Calculated properties

LiGeP₂ (I4̄2d) was studied in DFT (r2SCAN), where its density equals 2.838 g/cm3, its average nearest-neighbor distance equals 2.358 Å, its lattice parameter a equals 5.822 Å, its length of lattice vector c equals 9.773 Å and its average Li-site bond length (4 nearest neighbors) equals 2.471 Å.
Within DFT (r2SCAN), Ba₂SnF₆ (Immm) is found to have a density of 5.025 g/cm3, an average nearest-neighbor distance of 2.569 Å, a lattice parameter a of 4.310 Å, a b-axis length of 6.069 Å, a length of lattice vector c of 12.82 Å and an average Sn-site bond length (8 nearest neighbors) of 2.555 Å.
Within DFT (r2SCAN), Ti₂VRh₉ (P3̄m1) is found to have a density of 10.79 g/cm3, an average nearest-neighbor distance of 2.672 Å, a lattice parameter a of 5.380 Å, a length of lattice vector c of 6.589 Å, an average bond length from Ti to its 12 closest atoms of 2.696 Å and an average bond length from V to its 12 closest atoms of 2.678 Å.
Within DFT (r2SCAN), ordered Mg₀.₈Zn₀.₂S₀.₄Te₀.₂Se₀.₄ (Cm) is found to have a density of 3.361 g/cm3, an average nearest-neighbor distance of 2.476 Å, a lattice parameter a of 21.72 Å, a b-axis length of 4.157 Å, a length of lattice vector c of 5.814 Å and a β (conventional cell) of 105.4 degrees.
AgInSiS4 (I-4) was studied in DFT (r2SCAN), where its density equals 3.947 g/cm3, its average nearest-neighbor distance equals 2.249 Å, its lattice parameter a equals 5.574 Å, its length of lattice vector c equals 10.26 Å and its S-site bond distance averaged over the first neighbor shell equals 2.137 Å.
stannite Cu₂HgGeS₄ (I4̄2m) was studied in DFT (r2SCAN), where its density equals 5.515 g/cm3, its average nearest-neighbor distance equals 2.304 Å, its lattice parameter a equals 5.507 Å, its length of lattice vector c equals 10.49 Å and its average Hg-site bond length (4 nearest neighbors) equals 2.567 Å. Experimentally, it has a density of 5.5339 g/cm³ (tetragonal, low-temperature modification, X-ray density) and a = 5.48, c = 10.532 Å (powder X-ray diffraction).
Within DFT (PBEsol), CuBTe₂ (I4̄2d) is found to have a density of 6.464 g/cm3, an average nearest-neighbor distance of 2.346 Å, a lattice parameter a of 5.631 Å, a length of lattice vector c of 10.68 Å and an average Te-site bond length (2 nearest neighbors) of 2.290 Å.
Ni5Al3 (Im-3m) was studied in DFT (r2SCAN), where its density equals 6.849 g/cm3, its average nearest-neighbor distance equals 2.452 Å, its lattice parameter a equals 5.662 Å and its average Ni-site bond length (8 nearest neighbors) equals 2.452 Å. In the lab, Ni5Al3 (Cmmm) shows a density of 6.7 g/cm³.
Within DFT (r2SCAN), ZnPb₅Se₆ (C2/m) is found to have a density of 7.842 g/cm3, an average nearest-neighbor distance of 2.852 Å, a lattice parameter a of 7.460 Å, a b-axis length of 12.71 Å, a length of lattice vector c of 7.470 Å and a β (conventional cell) of 109.7 degrees.
V₂Sn₃S₇Se₃ (P3m1) was studied in rVV10, where its density equals 4.521 g/cm3, its average nearest-neighbor distance equals 2.560 Å, its lattice parameter a equals 3.640 Å, its length of lattice vector c equals 29.42 Å and its average V-site bond length (6 nearest neighbors) equals 2.518 Å.
ZrPdGe (P6̄2m) was studied in DFT (PBEsol), where its density equals 8.910 g/cm3, its average nearest-neighbor distance equals 2.628 Å, its lattice parameter a equals 6.733 Å, its length of lattice vector c equals 3.849 Å and its average Zr-site bond length (11 nearest neighbors) equals 2.933 Å.
Within DFT (r2SCAN), Ca2Mg2SiGe5 (Pm) is found to have a density of 3.603 g/cm3, an average nearest-neighbor distance of 2.593 Å, a lattice parameter a of 6.831 Å, a b-axis length of 4.259 Å, a length of lattice vector c of 8.238 Å and a β (conventional cell) of 90.41 degrees.
Within DFT (r2SCAN), Zr₂TiSi₆ (C222) is found to have a density of 4.657 g/cm3, an average nearest-neighbor distance of 2.623 Å, a lattice parameter a of 4.887 Å, a b-axis length of 8.577 Å, a length of lattice vector c of 6.786 Å and an average Ti-site bond length (10 nearest neighbors) of 2.758 Å.
Within DFT (r2SCAN), Nb₁₁Fe (Immm) is found to have a density of 8.613 g/cm3, an average nearest-neighbor distance of 2.749 Å, a lattice parameter a of 4.676 Å, a b-axis length of 6.538 Å, a length of lattice vector c of 13.59 Å and an average Fe-site bond length (8 nearest neighbors) of 2.766 Å.
Within DFT (r2SCAN), SrMgAu₂Si₂ (P3̄m1) is found to have a density of 7.660 g/cm3, an average nearest-neighbor distance of 2.703 Å, a lattice parameter a of 4.339 Å, a length of lattice vector c of 7.472 Å and an average Si-site bond length (7 nearest neighbors) of 2.771 Å.
ScBr2Cl (C2/m) was studied in HSE06+D3, where its density equals 3.243 g/cm3, its average nearest-neighbor distance equals 2.571 Å, its lattice parameter a equals 6.712 Å, its b-axis length equals 11.31 Å, its length of lattice vector c equals 6.826 Å and its β (conventional cell) equals 108.3 degrees.